Crystal; Space group; System; lab value; Theory; Remark; Result
Fe2As2O7; C2/m; -; -; HSEsol; -; magnetic moment per atom 0.7 μB/atom
2H-Si0.5Ge0.5; -; +1.2% biaxial strain parallel to (0001); -; GGA-PBEsol; -; "strain energy per atom 3.741 meV/atom; mean in-plane stress σ_∥ (positive = tensile) 2.317 GPa"
Sr4N2HBr; R-3m; -; -; GGA-PBEsol; -; formation energy per atom -1.1 eV/atom
Al2Ti4O11; P-1; -; -; GGA-PBEsol; -; calculated lowest direct band-gap energy E_dir 2.527 eV
rock-salt TiC; Fm-3m; +1.5% uniaxial strain along [110], other dimensions held; -; MS-B86bl; -; "electronic DOS in a window of about ±0.2 eV centered on the Fermi energy 0.136 states/eV per atom; strain energy per atom 3.154 meV/atom; uniaxial tensile stress (negative in compression) 7.097 GPa"
As5P3; P3m1; -; -; rVV10; -; B_0 30 GPa
Ir4Ga3Ge; P4/mmm; -; -; r²SCAN; -; formation energy per atom -0.3 eV/atom
CuAsSe; P-3m1; -; CuAsSe (Pbcn): volume 21.29 Å³/atom (diffraction); PET-MAD-S 1.6 (machine-learned potential); -; volume per atom 22 Å^3/atom
Ag2B; P-3m1; -; -; r²SCAN; -; volume per atom 14 Å^3/atom
SrBi2HfO6; R3; at 4 GPa; -; evGW@r2SCAN; -; calculated bandgap 4.4 eV
Ca2CdH6; Fm-3m; -; -; GGA-PBEsol; -; calculated lowest direct band-gap energy E_dir 0.265 eV
ordered Cd0.8Hg0.2Se; I-4m2; -; -; PET-OMat-S (machine-learned potential); -; "lowest q = 0 optical phonon frequency ν_opt (minus sign if imaginary) 23.83 cm⁻¹; lattice thermal conductivity at 300 K, averaged over x, y and z 2.217 W m⁻¹ K⁻¹; κ_lat ⊥ c at 300 K 2.525 W m⁻¹ K⁻¹; mean κ_lat of the monoisotopic crystal at T = 300 K 2.236 W m⁻¹ K⁻¹"
Sc3Ru2Rh; P-3m1; -; -; PET-OMAD-S (machine-learned potential); -; formation energy per atom -0.7 eV/atom
Ti3MoWAl; I4/mmm; -; -; PET-MAD-S 1.6 (machine-learned potential); -; formation energy per atom -0.2 eV/atom
Hf2Cr3Mn; R-3m; -; -; r2SCAN+rVV10; -; electronic DOS in a window of about ±0.2 eV centered on the Fermi energy 0.575 states/eV per atom
IrPtNiAl3; P4mm; -; -; MACE-MPA-0 (machine-learned potential); -; lowest q = 0 optical phonon frequency ν_opt (minus sign if imaginary) 64.14 cm⁻¹
TiMo2Pt2Al3; P4mm; -; -; GGA-PBEsol; -; lowest q = 0 optical phonon frequency ν_opt (minus sign if imaginary) 58.36 cm⁻¹
Ta2Mo3IrAl2; P4mm; -; -; GGA-PBEsol; -; lowest q = 0 optical phonon frequency ν_opt (minus sign if imaginary) 59.56 cm⁻¹
Hf4Ru; I4/m; -; -; PBEsol+DMFT; -; "largest lasting magnetic moment of any d shell in the paramagnetic regime 0.082 μ_B; largest instantaneous d-shell moment m_inst 1.468 μ_B; QP mass enhancement 1.019"
Ti3S2Se4; P3m1; -1% biaxial strain in the (0001) plane; -; LDA; -; "electronic DOS in a window of about ±0.2 eV centered on the Fermi energy 0.323 states/eV per atom; strain energy per atom 2.098 meV/atom; mean in-plane stress σ_∥ (positive = tensile) -1.668 GPa"
Ti2AlSi; P4/mmm; -; -; optB86b-vdW+SOC; -; electronic DOS in a window of about ±0.2 eV centered on the Fermi energy 0.636 states/eV per atom
Ba3Zn2Sb4; C2/m; -; -; MACE-MPA-0 (machine-learned potential); -; lowest q = 0 optical phonon frequency ν_opt (minus sign if imaginary) 40.92 cm⁻¹
ZnGa2GeO6; P-3m1; -; -; MACE-MPA-0+D3(BJ) (machine-learned potential); -; volume per atom 11 Å^3/atom
InAl5As6; C222; -; -; r²SCAN; -; volume per atom 24 Å^3/atom
Pd3CuIn2; P4/mmm; -; -; GGA-PBEsol; -; volume per atom 16 Å^3/atom
MgZn5S4Te2; P3m1; -; -; PET-MAD-S 1.6 (machine-learned potential); without LO-TO splitting; highest phonon wavenumber at q = 0 (without LO–TO splitting) 343 cm⁻¹
Pr2Ti2O5S2; I4/mmm; -; -; MS0; -; magnetic moment per atom 0.4 μB/atom
chalcopyrite CuBSe2; I-42d; +3% uniaxial deformation along [110], cell otherwise fixed; -; RS-DDH; -; calculated bandgap 2.3 eV
Mg2Pd2Al; Immm; ε_[001] = +1%, uniaxial; -; HSE; -; "electronic DOS in a window of about ±0.2 eV centered on the Fermi energy 0.331 states/eV per atom; strain energy per atom 0.155 meV/atom; uniaxial tensile stress (negative in compression) 0.677 GPa"
MoAuZn; P4mm; -; -; r2SCAN+SOC; -; formation energy per atom 0.1 eV/atom
TiSHI; R3m; -; -; LDA; -; formation energy per atom -1.1 eV/atom
CdP2; I4122; -; CdP2 (P43212): band gap 2.02 eV (single crystal, 293 K); GW (G₀W₀@PBEsol); -; calculated bandgap 1.2 eV